## CoO(OH) (Pnma, orthorhombic)
r²SCAN+rVV10 results
shear modulus μ: 62 GPa
Young's modulus (Y): 162 GPa

## CaMg2Rh (Pnma), (001) surface
r2SCAN results
E_vac − EF: 3.26 eV

## LiAsSe2 (P21/c, monoclinic)
r²SCAN+rVV10 results
computed smallest valence-to-conduction band separation at the same k-point: 0.83 eV
measured: LiAsSe2 (Cc): band gap = 1.11 eV (powder)

## Zr6TaSbO17 (Ima2, orthorhombic)
HSE06 results
computed Eg: 4.29 eV

## pilsenite (Bi4Te3)
rev-vdW-DF2 results
ρ: 8.31 g/cm³
E_hull (compound itself excluded from the hull): -10 meV/atom
DOS at the Fermi level: 0.023 per eV per atom
measured: density = 8.45 g/cm³ (pilsenite)

## Li4ZnGa2 (R-3m, rhombohedral)
r2SCAN results
V/N: 14.7 Å^3/atom

## In2Ga2Hf5O16 (C2/m, monoclinic), (40-1) slab
r2SCAN results
γ_surf: 1.01 J/m2

## Y5Zr6NbN12 (P4/mmm, tetragonal), (001) slab
PBEsol results
γ_surf: 1.08 J/m2

## AgCu3O2 (Cmce, orthorhombic), temperature: 300
Boltzmann equation in PET-MAD, on a structure that the potential relaxed and DFT didn't results
mean lattice thermal conductivity κL at 300 K (BTE, machine learning potential): 1.46 W/(m K)
BTE-calculated κ_latt in the direction of easiest heat flow at 300 K (ML interatomic potential): 1.74 W/(m K)
smallest principal value of the MLIP-based BTE lattice thermal conductivity tensor at 300 K: 1.29 W/(m K)
ratio of κL along the most conductive direction to that along the least conductive at 300 K (Boltzmann transport, ML interatomic potential): 1.35
mean phonon thermal conductivity κph at 300 K for isotopically pure material (Boltzmann transport, machine-learned force field): 1.46 W/(m K)
MLIP-BTE average phonon linewidth normalized by frequency at 300 K: 6.17 %

## Cu2SeS3 (P21, monoclinic)
r²SCAN+rVV10 results
V/N: 16.7 Å^3/atom

## Hf4SnGe3Te4 (P-42m, tetragonal)
r2SCAN results
V/N: 24.2 Å^3/atom

## HfTeS (C2/m, monoclinic)
r²SCAN+rVV10 results
net spin moment: 0.00 μB/atom

## AlCrV2O8 (P-1, triclinic)
HSE06, on the structure from r²SCAN+U, of the electrons alone, at long wavelengths results
refractive index (RI): 2.230
linear birefringence: 0.167

## Cs3Al3Ti4SiO16 (P-42m, tetragonal)
r2SCAN results
V/N: 20.0 Å^3/atom

## rhombohedral perovskite LaAlO3, (10-14) slab
r2SCAN results
γ_surf: 1.50 J/m2

## NiAgAl2 (Fm-3m, cubic)
r2SCAN results
bulk elastic modulus: 143 GPa